Simulation summary

A (0 0 1)-oriented surface of TlTaSe3 (space group Pnma) (22.1 Å thick layer) was studied in HISS, where its electron affinity χ equals 4.62 eV. A (1 0 0)-oriented surface of MgTl2SiTe4 (space group I-42m) (16.7 Å thick layer) was studied in TM (remark: doubtful: it includes the strain energy of another functional's geometry), where its E_surf equals 0.26 J/m^2. A (11-20)-oriented surface of BaNi3 (space group P6_3/mmc) (10.2 Å thick layer) was studied in PBEsol, where its E_surf equals 1.33 J/m^2. Within r2SCAN+D3(BJ), ordered CdSe0.8Te0.2 (space group I-4) is found to have a theoretical bandgap of 1.07 eV. Experimentally, CdSe0.8Te0.2 (alloy, P63mc) has a band gap of 1.56 eV (film, optical absorption). ordered Cs0.5K0.5TlSe2 (space group I422) was studied in HSE03 (remark: doubtful), where its me* equals 0.26 m_0. Within HSE06, the (010) surface of Rh2CuAl8 (space group C2/m) (6.8 Å film) is found to have a mean density of states in a window of roughly ±0.2 eV centred on EF of 0.358 states/eV per atom. A (10-10)-oriented surface of delta-Pd2Al3 (space group P-3m1) (10.9 Å thick layer) was studied in PBEsol, where its work function equals 4.64 eV. A sheet of TlAu3O6 (space group C2/m) (1 layer) was studied in HSE06+D3, where its theoretical direct gap Eg,dir equals 3.663 eV.